Computed values

* La2PdAl7 in I41md, #109: r2SCAN volume per atom 20.7 A^3/atom
* VCrFe14 in Cmmm, #65: r2SCAN volume per atom 11.8 A^3/atom
* Y3BiS6 in R-3, #148: r2SCAN+rVV10 volume per atom 26.1 A^3/atom
* Mg5RhPd6 in Immm: r2SCAN volume per atom 15.4 A^3/atom
* La2Fe2B2C in C2/m: r2SCAN volume per atom 15.4 A^3/atom
* RaB2H6 in R3m, #160: r2SCAN+rVV10 volume per atom 11.6 A^3/atom
* La2PdGa12 in P4/nbm, #125: r2SCAN volume per atom 19.6 A^3/atom [expt.: volume 19.34 Å³/atom (diffraction)]
* Tl3Nd2PmSe6 in C2/m, #12: r2SCAN+rVV10 volume per atom 30.2 A^3/atom
* ZrCu4Zn5 in P4/mmm: r2SCAN volume per atom 13.6 A^3/atom
* CaMg2Pd3 in P4/mmm, #123: r2SCAN volume per atom 17.6 A^3/atom
* Ca8Pd2Bi in C2/m, #12: r2SCAN volume per atom 31.8 A^3/atom
* CaSe2O5 in Pbca: r2SCAN volume per atom 15.1 A^3/atom [expt.: volume 14.98 Å³/atom (diffraction)]
* Ni13Al2 in P-1, #2: r2SCAN volume per atom 10.8 A^3/atom
* MgIn2 in C2/m, #12: r2SCAN volume per atom 24.2 A^3/atom
* Fe2Co7Ni in C2/m: r2SCAN volume per atom 11.0 A^3/atom
* InTa2S6 in P-3m1: r2SCAN volume per atom 21.9 A^3/atom
* Ba2MnScSe5 in Cmc21, #36: r2SCAN+rVV10 volume per atom 27.8 A^3/atom
* PaI4F in I4/m, #87: r2SCAN+rVV10 volume per atom 39.8 A^3/atom
* Zr2MnAl3 in P63/mmc, #194: r2SCAN volume per atom 17.5 A^3/atom
* K2RuONI5 in Pnma, #62: r2SCAN+rVV10 volume per atom 32.6 A^3/atom
* CrSiO3 in C2/c: r2SCAN+U volume per atom 11.5 A^3/atom
* La2ScIn3 in P4/mmm, #123: r2SCAN volume per atom 27.9 A^3/atom
* LaAuSi3 in I4mm, #107: r2SCAN volume per atom 19.2 A^3/atom
* ZnFeP2O7 in P21/c: r2SCAN+U volume per atom 11.2 A^3/atom